DFT results

compound  symmetry  system  method  remark  result  experiment
MoPt<sub>2</sub>  Immm, #71  +2.4% biaxial strain in the (001) plane  PBEsol  -  density of electronic states g(E) within roughly 0.2 eV on either side of the Fermi level 0.682 states/eV per atom; Fermi-surface average of v<sub>F</sub> 4.852 10⁵ m/s  -
CrWN<sub>2</sub>  P-62m, #189  -  PBEsol  -  theoretical E<sub>g</sub> 0.0 eV  -
HfPd2NiSi4  Pm  -  r²SCAN  -  mean Pd-site bond distance (CN = 10) 2.729 Å  -
InScN2  P3m1  +2% uniaxial strain along [1-100]  PBEsol  -  average volume per atom 15 Å3/atom  -
Pb<sub>2</sub>ZrSnO<sub>6</sub>  Fm-3m, #225  -  LDA  -  average volume per atom 13 Å3/atom  -
ordered WS<sub>1.5</sub>Se<sub>0.5</sub>  P3m1, #156  -  HSE06@PBE  -  theoretical E<sub>g</sub> 1.3 eV  -
GaAl<sub>2</sub>N<sub>3</sub>  P3m1, #156  +2% biaxial strain in the (11-20) plane  GW (G0W0@PBE)  -  theoretical E<sub>g</sub> 3.8 eV  GaAl2N3 (alloy, P63mc): band gap 4.87 eV (film, optical transmittance and reflectance)
β-tin-type InSb  I-4m2  +1.6% biaxial strain in the (001) plane, other dimensions held  r²SCAN  -  density of electronic states g(E) within roughly 0.2 eV on either side of the Fermi level 0.403 states/eV per atom; Fermi-surface average of v<sub>F</sub> 12.21 10⁵ m/s; avg. in-plane stress (+ = tension) 2.039 GPa  -
HfZr<sub>2</sub>N<sub>3</sub>  Immm, #71  -1% biaxial strain in the (100) plane  optB88-vdW  -  density of electronic states g(E) within roughly 0.2 eV on either side of the Fermi level 0.316 states/eV per atom  -
TaTiSiGe  Pm, #6  -  PBE  -  average volume per atom 16 Å3/atom  -
cubic elpasolite K<sub>2</sub>NaCrF<sub>6</sub>  -  -  PW91  -  maximum local spin moment 2.738 μB  -
Ru<sub>2</sub>CoIrSi<sub>8</sub>  R3m, #160  -  PBEsol  -  heat of formation -0.4 eV atom⁻¹  -
cadmium telluride (CdTe)  -  +1.2% uniaxial strain along [001]  PBE+D3(BJ)  -  minimum optical phonon frequency ω<sub>min</sub> at the Γ point (imaginary modes negative) 140.1 cm-1  -
AlBP<sub>2</sub>  P3m1, #156  -  PBE  -  bulk modulus K 102 GPa  -
ZrSiO4  P4/nbm  +3% shear strain between [100] and [001]  PBEsol  -  strain energy per atom 2.787 meV/atom; τ 3.047 GPa  -
Fe3Co2Ni  P-3m1  -  PBEsol  -  heat of formation 0.0 eV atom⁻¹  -
VPt<sub>3</sub>  Pm-3m, #221  -1% biaxial strain in the (111) plane  PBE  -  theoretical E<sub>g</sub> 0.0 eV  -
Sc<sub>5</sub>InN<sub>6</sub>  P-3m1, #164  -  HSE06  -  theoretical lowest direct band-gap energy E<sub>dir</sub> 2.399 eV  -
Ti<sub>3</sub>IrSi<sub>4</sub>  Pm, #6  +0.5% biaxial strain in the (001) plane  PBE  -  average volume per atom 15 Å3/atom  -
Cs<sub>2</sub>AgScCl<sub>6</sub>  P4/mmm, #123  +0.75% biaxial strain in the (001) plane  LDA  -  strain energy per atom 0.747 meV/atom; avg. in-plane stress (+ = tension) 0.621 GPa  -
alpha-BeI2  Ibam  -0.8% uniaxial strain along [001]  PBE+D3(BJ)  -  strain energy per atom 0.241 meV/atom; axial stress under uniaxial loading (tensile positive) -0.239 GPa  -
ordered GaP<sub>0.5</sub>As<sub>0.5</sub>  Cm, #8  -  GFN1-xTB (tight binding)  -  average volume per atom 23 Å3/atom  -
Au<sub>2</sub>InSn  P4/mmm, #123  -  PET-OMat-S (machine-learned potential)  doubtful: it relaxed to a cell whose proportions differ from the given one's by over 8%; without LO-TO splitting  maximum zone-center phonon frequency (no LO-TO splitting) 104 cm-1  -
CaF2-type cobalt disilicide  -  -  PBE  -  average volume per atom 13 Å3/atom  volume 12.87 Å³/atom (diffraction)